Calculated properties

Task: estimate the PBE result for orthorhombic MgCoAu (Amm2, No. 38) (at 2.5 GPa).
Answer: volume 15.4 Å³/atom

Q: What does PBEsol give for tetragonal CrWVO6 (P-421m, No. 113) ((001) biaxial strain, ε = +1.2%)?
A: The volume is 10.4 Å³/atom.

Q: What does PBEsol give for hexagonal close-packed rhodium metal (uniaxial [11-20] strain of +1.6%)?
A: The volume is 13.8 Å³/atom.
In experiments on unstrained Rh (Fm-3m), the volume is 13.75 Å³/atom (diffraction).

Task: estimate the SevenNet-l3i5 (machine-learned potential) result for trigonal MgHgZn2S4 (P3m1, No. 156) (P3m1 chemical order, 20% hetero-pairs).
Answer: volume 22.6 Å³/atom

Q: What does r2SCAN give for rhombohedral PbHgSeTe (R3m, No. 160)?
A: The volume is 30.1 Å³/atom.

Task: estimate the PBE result for orthorhombic Zr2GeSiO8 (Cmmm, No. 65).
Answer: volume 11.0 Å³/atom

Task: estimate the PBE result for tetragonal ZrHfO4 (P-4m2, No. 115) (uniaxial [110] strain of +2.4%).
Answer: volume 11.6 Å³/atom

Q: What does EAM (force field) give for tetragonal Co2PdPtCu4 (P4mm, No. 99)?
A: The volume is 12.4 Å³/atom.